Simulation summary

Ba2ScO3 (space group Immm), +0.75% uniaxial strain along [001] by r2SCAN meta-GGA => unit-cell edge length a 3.839 Å, lattice parameter b 4.176 Å, unit-cell parameter c 13.86 Å, density ρ 5.497 g cm⁻³, mean nearest-neighbour (NN) spacing 2.311 Å, minimum distance from Ba to its nearest neighbors 2.742 Å
RuN2 (space group Pnnm), at 9 GPa by DFT (PBEsol) => unit-cell edge length a 4.038 Å, lattice parameter b 4.822 Å, unit-cell parameter c 2.640 Å, density ρ 8.342 g cm⁻³, mean nearest-neighbour (NN) spacing 1.567 Å, minimum distance from Ru to its nearest neighbors 2.023 Å; vs expt.: RuN2 (Pnnm): a = 4.073, b = 4.888, c = 2.707 Å (on the paper's own axes)
LiCu2Si (space group Fm-3m), at 15 GPa by DFT (PBEsol) => unit-cell edge length a 5.499 Å, density ρ 6.475 g cm⁻³, mean nearest-neighbour (NN) spacing 2.381 Å, minimum distance from Li to its nearest neighbors 2.381 Å, longest Li bond length in the first coordination shell 2.381 Å, ΔV/V -9.587 %; vs expt.: LiCu2Si (Fm-3m) at ambient pressure: a = 5.776 Å (diffraction)
Ta2BeNb3 (space group R-3m) by r2SCAN meta-GGA => unit-cell edge length a 5.219 Å, unit-cell parameter c 12.90 Å, density ρ 10.64 g cm⁻³, mean nearest-neighbour (NN) spacing 2.749 Å